DFT results

- ZrBr2 [P-1]: r2SCAN+rVV10 maximum atomic magnetic moment μ_max 0.22 μ_B, volume magnetization μ0M 0.00 T, energy by which FM order is favored over the best competing order -47 meV per magnetic atom
- Li4MgCr2H12 [C2/m]: r2SCAN meta-GGA maximum atomic magnetic moment μ_max 2.09 μ_B, volume magnetization μ0M 0.41 T
- CaCeS2 [R-3m]: DFT (PBE) maximum atomic magnetic moment μ_max 1.04 μ_B, volume magnetization μ0M 0.00 T, absolute value of the spin polarization at EF 0.0 %, energy by which FM order is favored over the best competing order 0.0 meV per magnetic atom
- Co2CrBr6 [Pnnm]: r2SCAN+U+rVV10 maximum atomic magnetic moment μ_max 3.53 μ_B, volume magnetization μ0M 0.00 T, energy by which FM order is favored over the best competing order -27 meV per magnetic atom
- PrZrSb [I4/mmm]: r2SCAN+rVV10 (remark: 4f moments left out) maximum atomic magnetic moment μ_max 0.15 μ_B, volume magnetization μ0M 0.06 T, absolute value of the spin polarization at EF 20 %, energy by which FM order is favored over the best competing order 17.5 meV per magnetic atom
- Cr2I3Cl3 [P1]: r2SCAN+rVV10 maximum atomic magnetic moment μ_max 2.81 μ_B, volume magnetization μ0M 0.30 T, energy by which FM order is favored over the best competing order 3 meV per magnetic atom
- MnWI6 [R-3]: r2SCAN+U+rVV10 (remark: the magnetic order is undecided) maximum atomic magnetic moment μ_max 4.58 μ_B, volume magnetization μ0M 0.13 T, absolute value of the spin polarization at EF 92 %, energy by which FM order is favored over the best competing order -2.8 meV per magnetic atom
- CuU2AsN2 [P63/mmc]: r2SCAN meta-GGA (remark: the magnetic order is undecided) maximum atomic magnetic moment μ_max 1.60 μ_B, volume magnetization μ0M 0.47 T, absolute value of the spin polarization at EF 87 %, energy by which FM order is favored over the best competing order 3 meV per magnetic atom
- Cs6FeMo2O10 [P-1]: r2SCAN+U maximum atomic magnetic moment μ_max 3.15 μ_B, volume magnetization μ0M 0.00 T, energy by which FM order is favored over the best competing order -104 meV per magnetic atom
- Cr3O2F4 [P41212]: r2SCAN+rVV10 maximum atomic magnetic moment μ_max 2.68 μ_B, volume magnetization μ0M 1.18 T, absolute value of the spin polarization at EF 100 %, energy by which FM order is favored over the best competing order 23 meV per magnetic atom
- LiV3O6 [P1]: r2SCAN+U maximum atomic magnetic moment μ_max 1.11 μ_B, volume magnetization μ0M 0.48 T, energy by which FM order is favored over the best competing order 28 meV per magnetic atom
- CsNaMnI4 [I222]: r2SCAN+U+rVV10 (remark: the magnetic order is undecided) maximum atomic magnetic moment μ_max 4.53 μ_B, volume magnetization μ0M 0.19 T, energy by which FM order is favored over the best competing order 0.0 meV per magnetic atom
- MnI2·2H2O [C2/m]: r2SCAN+U+rVV10 maximum atomic magnetic moment μ_max 4.17 μ_B, volume magnetization μ0M 0.00 T, energy by which FM order is favored over the best competing order -3 meV per magnetic atom
- KPdCrF6 [P42/mmc]: r2SCAN+U maximum atomic magnetic moment μ_max 2.48 μ_B, volume magnetization μ0M 0.43 T, energy by which FM order is favored over the best competing order 18 meV per magnetic atom
- HgMnF4 [I41md]: r2SCAN meta-GGA maximum atomic magnetic moment μ_max 4.20 μ_B, volume magnetization μ0M 0.00 T, energy by which FM order is favored over the best competing order -20 meV per magnetic atom
- Cs3Co3FeO8 [P-4]: PBE+U maximum atomic magnetic moment μ_max 3.45 μ_B, volume magnetization μ0M 0.08 T, energy by which FM order is favored over the best competing order -442 meV per magnetic atom
- Gd8C8Br3 [Pmm2]: r2SCAN+rVV10 maximum atomic magnetic moment μ_max 6.91 μ_B, volume magnetization μ0M 0.00 T, absolute value of the spin polarization at EF 0.0 %, energy by which FM order is favored over the best competing order -19 meV per magnetic atom
- Ba3La2Cu4O10 [I4mm]: r2SCAN meta-GGA maximum atomic magnetic moment μ_max 0.74 μ_B, volume magnetization μ0M 0.00 T, energy by which FM order is favored over the best competing order -78 meV per magnetic atom
- Mn2CrGe2N5 [P21]: r2SCAN+rVV10 maximum atomic magnetic moment μ_max 3.68 μ_B, volume magnetization μ0M 0.00 T, energy by which FM order is favored over the best competing order -250 meV per magnetic atom
- CuFeO2 [I-42d]: r2SCAN+U maximum atomic magnetic moment μ_max 3.65 μ_B, volume magnetization μ0M 0.00 T, energy by which FM order is favored over the best competing order -175.5 meV per magnetic atom; vs experimental value: CuFeO2 (delafosite, R-3m): ordered moment = 4.4 μB (for Fe); CuFeO2 (delafossite, rhombohedral, R-3m): saturation moment per atom = 1.25 μB (powder, in a saturating field, 8 K, pulsed-field magnetization)
- MnRhIr [P4/mmm]: r2SCAN meta-GGA maximum atomic magnetic moment μ_max 3.61 μ_B, volume magnetization μ0M 0.00 T, absolute value of the spin polarization at EF 0.0 %, energy by which FM order is favored over the best competing order -243.8 meV per magnetic atom
- Cs3Cr2F12 [R3m]: DFT (PBEsol) (remark: the magnetic order is undecided) maximum atomic magnetic moment μ_max 1.27 μ_B, volume magnetization μ0M 0.10 T, absolute value of the spin polarization at EF 100 %, energy by which FM order is favored over the best competing order 4 meV per magnetic atom
- Y13Co4Ni2 [Immm]: r2SCAN meta-GGA maximum atomic magnetic moment μ_max 1.01 μ_B, volume magnetization μ0M 0.04 T, absolute value of the spin polarization at EF 46 %, energy by which FM order is favored over the best competing order 15 meV per magnetic atom
- UCo3B2 [P6/mmm]: DFT (PBE) maximum atomic magnetic moment μ_max 1.29 μ_B, volume magnetization μ0M 0.27 T, absolute value of the spin polarization at EF 56 %, energy by which FM order is favored over the best competing order 11 meV per magnetic atom